When PbTeO3 (C2/c) is measured, the volume is 17.46 Å³/atom (295 K, diffraction). DFT-PBEsol gives PbTeO₃ in #11 a volume of 17 Å³/atom.
DFT-PBE gives Zn₂CdTe₃ in #44 a volume of 32 Å³/atom.
PET-MAD-S 1.6 (machine-learned potential) gives Al₃Sc₃YN₇ in #160 (under biaxial strain of +3.6% in the (0001) plane) a volume of 11 Å³/atom.
DFT-PBE predicts that GeSiO₄ in #5 (-1.2% axial strain in the [100] direction) has a volume of 16 Å³/atom.